Simulation summary

Crystal, Space group, Case, Theory, Remark, Atomic volume [Å^3/atom], lab value
intermetallic Fe6PtNi, Fm-3m, +2.25% (110) biaxial strain, EAM (force field), -, 11.4, -
Cu4Al2InBS8, C2, +0.5% (001) biaxial strain, DFT-PBEsol, -, 17.7, -
intermetallic Nb2MoAl, Fm-3m, -, DFT (r2SCAN), -, 16.8, -
RuCo2Ni2Si10, R3m, -1.2% biaxial strain in the (0001) plane, DFT (r2SCAN), -, 12.9, -
C2H6Zn, P2_1/c, -, DFT (LDA), -, 8.5, -
intermetallic LaCoZn6, P4/mmm, -, DFT (r2SCAN), not the ground state, 17.8, -
SrTaBiO6 (strontium tantalum bismuth oxide), P312, -, hybrid DFT (HSE06), -, 15.3, -
Bi3AlO (bismuth aluminum oxide), Pm-3m, -, MACE-MPA-0 (machine-learned potential), -, 26.0, -
TaRu, Cmcm, -, hybrid DFT (HSE06), -, 16.0, TaRu (P4/mmm): volume = 15.96 Å³/atom (diffraction)
Sn3SeTe2, P-3m1, -, SCAN, -, 30.2, -
Ta4VC4 (tantalum vanadium carbide), I4/m, -, MACE-MPA-0 (machine-learned potential), -, 11.8, -
Ag2LiSbSe4, I-42m, -, hybrid DFT (HSE06), -, 27.4, -
intermetallic Ni3AuSn2, P6_3/mmc, -, DFT-PBEsol, -, 16.2, -
intermetallic Sr2RuCuZn6, C2/m, +1% (001) biaxial strain, DFT (r2SCAN), -, 20.7, -
LiCuS (lithium copper sulfide), Cmcm, -, DFT (r2SCAN), -, 14.7, -
Ga2TaSbO8, Cmmm, at 12 gigapascals, DFT-PBEsol, -, 10.4, -